Simulation summary

[DFT-PBEsol] Mg3Zn5O8 [P3m1], -1% biaxial strain in the (11-20) plane: calculated bandgap energy = 1.09 eV
[MS2] GeC, sheet, +1.6% uniaxial strain along the shortest lattice vector, other dimensions fixed: calculated bandgap energy = 2.24 eV
[HSE06@PBE] ordered Na0.5Li0.5TaO3 [R3, #146], uniaxial [11-20] strain of -3%: calculated bandgap energy = 5.17 eV
[hybrid DFT (HSE06)] ordered In0.75Al0.25P [R3m, #160]: calculated bandgap energy = 1.92 eV; vs experimental value: In0.75Al0.25P (alloy, P63mc): band gap = 2.05 eV (nanostructure, 300 K, cathodoluminescence)
[rSCAN] Mg3ZnO4 [Imm2], +2% uniaxial strain along [100]: calculated bandgap energy = 2.92 eV
[r2SCAN0] NaBiTi2O6 [R3, #146]: calculated bandgap energy = 5.08 eV; vs experimental value: Bi0.5Na0.5TiO3 (rhombohedral perovskite, R3c): band gap = 3.07 eV (powder, UV-vis absorption)
[PW91] Sc2Ni2N3Br3 [P-6m2, #187], with the lattice vectors of Sc2Ni2N3Cl3: calculated bandgap energy = 0.00 eV
[DFT-PBE] HfN [P6_3/mmc, #194], under biaxial strain of +1% in the (0001) plane: calculated bandgap energy = 0.00 eV; vs experimental value: unstrained HfN (Fm-3m): band gap = 0 eV (a metal, no gap)